Computed values

ScIn3C3 in P63/mmc / PET-OMat-S (machine-learned potential) / bulk modulus: 106 GPa
CoPdZrSi2 in F222, F222 order / GAM (remark: doubtful: it includes the strain energy of another functional's geometry) / energy relative to the I-4m2 order: -23.23 meV/atom
MnCuSn in Pnma / PBEsol / density of states within about 0.4 eV of the Fermi level: 0.624 states/eV per atom / spin polarisation near the Fermi level: -46.48 % / shear modulus (Hill average): 36.72 GPa / Young's modulus (Hill average): 98.59 GPa / highest zone-centre vibration of the computed cell: 240.6 cm⁻¹ / largest spin moment on one atom: 3.209 μB
Nb3VCr2Co2 in Fmm2 / PBEsol / density of states within about 0.4 eV of the Fermi level: 1.035 states/eV per atom
SbSO in I4/mmm / r²SCAN / lattice constant a: 3.817 Å / lattice constant c: 14.30 Å / density: 5.414 g/cm³ / mean distance to the nearest neighbour: 2.196 Å / shortest distance from Sb to its first shell of neighbours: 2.271 Å / longest distance from Sb to its first shell of neighbours: 2.271 Å
RaSr2PdO5 in Immm / r2SCAN-L / density of states within about 0.2 eV of the Fermi level: 0.349 states/eV per atom
MnFe2Pt2Ni5 in P4mm / r2SCAN+rVV10 (remark: doubtful: it includes the strain energy of another functional's geometry) / formation energy: -0.10 eV/atom
In5Ga3As5Sb3 in R3m / PBEsol / formation energy: -0.12 eV/atom
Pd6CuAl2 in Fmmm / MACE-MPA-0 (machine-learned potential) / formation energy: -0.60 eV/atom
SnS2O8 in C2/m / GLLB-SC / calculated band gap: 5.76 eV
YPt7 in Fm-3m / r²SCAN / volume: 16.2 Å³/atom
Nb15Mn in Cmmm / MACE-MPA-0 (machine-learned potential) / bulk modulus: 165 GPa
LiUFe4Sb4 in Cmmm / PBEsol+SOC / net magnetic moment: 1.12 μB/atom
Ta4ZrC4 in I4/m / N12 / density of states within about 0.2 eV of the Fermi level: 0.420 states/eV per atom
GaVSe4 in P1 / PBEsol / density of states within about 0.4 eV of the Fermi level: 0.549 states/eV per atom / spin polarisation near the Fermi level: 7.12 % / largest spin moment on one atom: 0.640 μB / energy relative to the Pnc2 order: -2.518 meV/atom
SrAl2HfO6 in R32 / SevenNet-l3i5 (machine-learned potential) / formation energy: -3.00 eV/atom
Ag2CuAlS4 in I-4 / PBEsol / density of states within about 0.2 eV of the Fermi level: 0.754 states/eV per atom
Fe7Pt2Ni5 in P4/mmm / PBEsol / calculated band gap: 0.00 eV
Mg2AgAuSe4 in Cmmm / MS1 (remark: doubtful: the gap is so narrow that the bands may be inverted) / mean electron effective mass: 0.26 m_e
Hg2Cd3Se4Te in Imm2 / MACE-MPA-0 (machine-learned potential) / lowest optical phonon at the zone centre (negative if imaginary): 20.10 cm⁻¹
NpSb in P4/mmm / PET-OMat-S (machine-learned potential) / volume: 25.8 Å³/atom; vs observed: NpSb (Fm-3m): volume = 30.58 Å³/atom (diffraction)
AgCd2InSe4 in Cm / TASK / mean electron effective mass: 0.14 m_e
C6H16I2N2Pd in C2/c / LDA / calculated smallest direct gap: 1.625 eV
CsCl-type RhIn in Pm-3m, +3% (001) biaxial strain / LDA / calculated band gap: 0.00 eV